Calculations on a S substitutional on O (SO) (4-fold site) in PdMg$_2$O$_4$ (space group Cmmm) (6.25% S) with DD-RSH-CAM yield a calculated widest gap near the Fermi level of 3.800 eV and a calculated gap between filled and empty levels of 3.800 eV.
Calculations on Mg3Ga2GeO8 (space group Cm) with HISS yield a calculated widest gap near the Fermi level of 5.027 eV and a calculated gap between filled and empty levels of 5.027 eV.
Calculations on S substituting for O in calcite CaCO3 (space group R-3c) (1 in 24) with PBEsol yield a calculated widest gap near the Fermi level of 4.026 eV and a calculated gap between filled and empty levels of 4.026 eV.
With r2SCAN, we obtain for neutral antisite Se on the S sublattice (SeS) in a sheet of CdPb$_3$SSe$_3$ (32-atom cell) a calculated widest gap near the Fermi level of 1.384 eV and a calculated gap between filled and empty levels of 1.384 eV.
With HSE06, we obtain for a Ge substitutional on C (GeC) in Au$_3$NiKC$_6$N$_6$ (space group P312) (1 in 12) a calculated widest gap near the Fermi level of 2.777 eV, a calculated gap between filled and empty levels of 2.777 eV, a net spin moment of the cell of 4 μB and a largest spin moment on one atom of 1.768 μB.
With r2SCAN+D4, we obtain for Sb substituting for Te (site 6 of 8) in Cd3Zn5Te8 (space group Cm) (1 in 24) (remark: doubtful: the moment doesn't fit the electron count, so bands are partly filled on this k-mesh) a calculated widest gap near the Fermi level of 0.850 eV and a calculated gap between filled and empty levels of 0.000 eV.
Calculations on In3Ga5Se6S2 (space group Pm) with HISS yield a calculated widest gap near the Fermi level of 1.939 eV and a calculated gap between filled and empty levels of 1.939 eV.
Calculations on Cu$_2$BaGeS$_4$ (space group P3$_1$21) with HSE06 yield a calculated widest gap near the Fermi level of 2.449 eV and a calculated gap between filled and empty levels of 2.449 eV. In the lab, Cu2BaGeS4 (P3121) shows a band gap of 2.49 eV (UV-vis diffuse reflectance).